Calculated properties

Co$_3$Fe$_2$Pd$_3$ in No. 115
functional: PET-OMat-S (machine-learned potential)
K$_0$: 131 GPa

calcium carbonate (CaCO$_3$) in No. 62, +2.4% biaxial strain in the (001) plane
functional: HSE06@PBE
calculated VBM–CBM gap: 7.1 eV

tin(II) telluride (SnTe), 2D form
functional: HSE06@PBE
calculated direct band gap: 0.763 eV

SeTeZr, 2D form
functional: LDA
remark: doubtful
CBM depth below vacuum: 5.6 eV

baddeleyite-type titanium dioxide, at 12 GPa
functional: PBEsol
conduction-band effective mass: 1.37 m0
experiment: TiO2 (anatase, I41/amd) at ambient pressure: electron mass 1 m_e (approximate)

ordered Sn$_{0.25}$Si$_{0.25}$Ge$_{0.5}$ in No. 157, +1.5% biaxial strain in the (0001) plane
functional: PET-OMat-S (machine-learned potential)
V/N: 27 A^3/atom

Nb2TiWO8 in Cm, -1.5% uniaxial strain along [001]
functional: SevenNet-0 (machine-learned potential)
V/N: 14 A^3/atom

rock-salt rubidium chloride in No. 225
functional: r2SCAN+rVV10
calculated VBM–CBM gap: 5.5 eV
experiment: band gap 8.3 eV

CuWO3 in Pm-3m
functional: PBEsol
remark: without LO-TO splitting
highest phonon wavenumber at q = 0 (without LO–TO splitting): 676 cm^-1

MnFe2Ir4Ni5 in Pmmm
functional: PET-OMat-S (machine-learned potential)
K$_0$: 183 GPa

pyrochlore yttrium pyrogermanate, -1.2% uniaxial strain along [111]
functional: PBE
V/N: 11 A^3/atom
experiment: unstrained Y2Ge2O7 (P43212): volume 13.01 Å³/atom (295 K, diffraction)

BiHf$_2$Pb$_2$Sr$_2$ in No. 9, +4.5% shear strain between [001] and [010]
functional: PBE
average DOS within approximately ±0.4 eV of the Fermi level: 0.729 states/eV per atom
E$_{strained}$ − E$_{unstrained}$: 2.353 meV/atom
shearing stress: 0.553 GPa